First-principles data

Compound, Space group, Case, Method, Remark, Result, experimental value
triclinic silver gold mercury oxide Ag3AuHg2O8, "P-1, no. 2", -, HSE, doubtful: two programs disagree under PBEsol, computed band gap 1.96 eV, -
γ-nitrogen (N), -, -, PET-MAD-S 1.6+D3(BJ) (machine-learned potential), -, energy relative to the R-3c structure 7.34 meV/atom, -
2H-TaS2, -, -0.5% biaxial strain parallel to (0001), rVV10, -, "density of states within about 0.2 eV of the Fermi level 0.813 states/eV per atom; energy relative to the unstrained cell 0.717 meV/atom; mean in-plane stress, positive in tension -1.282 GPa", -
trigonal barium tin telluride BaSn2Te3, "P-3m1, no. 164", "P-3m1 ordered phase, 33% dissimilar pairs", HSE, -, volume 35.9 Å³/atom, -
rhombohedral SrCaIrRh3 intermetallic, "R3m, no. 160", +3% biaxial strain parallel to (11-20), optB88-vdW, -, density of states within about 0.2 eV of the Fermi level 1.128 states/eV per atom, -
monoclinic zirconium titanium tungsten nitride Zr2TiWN4, "C2/m, no. 12", -, r²SCAN, -, shortest distance from Zr to its first shell of neighbours 2.230 Å; longest distance from Zr to its first shell of neighbours 2.276 Å, -
orthorhombic lanthanum platinum germanide La3Pt2Ge2, "Immm, no. 71", with the lattice vectors of La3Ni2Ge2, vdW-DF-cx, -, computed band gap 0.00 eV, -
hexagonal magnesium cadmium zinc selenide MgCdZnSe3, "P63mc, no. 186", -, MACE-MPA-0 (machine-learned potential), -, elastic constant C44 14.77 GPa; Poisson's ratio (Hill average) 0.330; longitudinal speed of sound in a polycrystal 3.921 km/s; transverse speed of sound in a polycrystal 1.977 km/s; elastic Debye temperature 219.8 K, -
InSc2Ni, P4/mmm, -, MACE-MPA-0 (machine-learned potential), -, energy of formation -0.47 eV/atom, -
cubic TaCo2 intermetallic, "Fd-3m, no. 227", -, GGA-PBEsol, -, density of states within about 0.2 eV of the Fermi level 1.400 states/eV per atom; spin polarisation near the Fermi level -16.27 %; largest spin moment on one atom 0.308 μB, -
monoclinic Sc5Ni intermetallic, "C2/m, no. 12", -, GGA-PBEsol, -, energy of formation -0.13 eV/atom, -
Cs2HfI3Cl3, Fmm2, -, HSE, -, computed band gap 3.40 eV, -
monoclinic NaHSe, "P21/m, no. 11", -, SevenNet-0+D3(BJ) (machine-learned potential), -, bulk modulus 18 GPa, -
monoclinic Pd7Sn3 intermetallic, "C2/m, no. 12", +1% biaxial strain parallel to (001), r²SCAN, -, longest distance from Sn to its first shell of neighbours 3.464 Å; strain normal to the (001) plane -1.194 %, -
tetragonal scandium platinum silicide ScPtSi, "I41md, no. 109", with the lattice vectors of GdPtSi, GGA-PBEsol, -, computed band gap 0.00 eV, -
monoclinic CoPd4In3 intermetallic, "P2/m, no. 10", -, GGA-PBEsol, -, net moment 0.00 μB/atom, -
orthorhombic Zr3Nb3Ir2 intermetallic, "Pmm2, no. 25", strained +1.12% in shear between [100] and [001], HSE, -, density of states within about 0.2 eV of the Fermi level 0.615 states/eV per atom; energy relative to the unstrained cell 0.258 meV/atom; shear stress 0.405 GPa, -
orthorhombic MnFeCo2Ni4 intermetallic, "Pmm2, no. 25", -, WC, -, density of states within about 0.2 eV of the Fermi level 0.997 states/eV per atom; spin polarisation near the Fermi level -15.66 %; largest spin moment on one atom 3.022 μB, -
hexagonal zinc telluride ZnTe, "P6422, no. 181", -, r²SCAN, -, computed band gap 1.03 eV, ZnTe (F-43m): band gap = 2.39 eV (2 K)
triclinic silver gold gallium telluride AgAuGa2Te8, "P-1, no. 2", -, DFT-LDA, doubtful: it includes the strain energy of another functional's geometry, energy of formation -0.10 eV/atom, -
orthorhombic Pb2ZnSSe2, "Cmc21, no. 36", -, r²SCAN, -, mean electron mass 0.28 m_e, -
tetragonal magnesium cobalt gold boride MgCoAu2B, "P4/mmm, no. 123", -, PBEsol+DMFT, -, largest lasting moment of a d shell in the paramagnet 0.748 μB; largest instantaneous moment of a d shell 1.484 μB; mass enhancement of the quasiparticles 2.246, -
Fe5Pt4Pd, Pmmm, -, PBEsol+DMFT, -, largest lasting moment of a d shell in the paramagnet 2.647 μB; largest instantaneous moment of a d shell 2.849 μB, -
SnNS3, R-3, -, HSE, -, density of states within about 0.2 eV of the Fermi level 0.163 states/eV per atom, -